Computed values

r²SCAN+SOC predicts that ZnAu3Y2 (R-3m, #166) has an average volume per atom of 20.1 Å3/atom.

MS-B86bl predicts that TaYAs (I4/mmm, #139) (+0.75% biaxial strain parallel to (001)) has an average volume per atom of 20.5 Å3/atom.

DFT (r2SCAN) predicts that double perovskite strontium aluminum niobate (+1.6% [110] uniaxial strain) has an average volume per atom of 11.9 Å3/atom.

DFT (LDA) predicts that Zn2Sn2S3Se (P3m1, #156) has an average volume per atom of 24.8 Å3/atom.

DFT (PBEsol) gives half-Heusler lithium zinc nitride an average volume per atom of 9.5 Å3/atom. Experimentally, it has a volume of 9.67 Å³/atom (diffraction).

DFT (PBEsol) gives AlNiPtCo2Si (I212121, #24) (-1% biaxial strain parallel to (100)) an average volume per atom of 13.1 Å3/atom.

DFT (r2SCAN) gives Hg4MgS3Te2 (I-4m2, #119) an average volume per atom of 29.2 Å3/atom.

PET-MAD-S 1.6+D3(BJ) (machine-learned potential) predicts that Zn2Be2Se3S (Cm, #8) has an average volume per atom of 18.7 Å3/atom.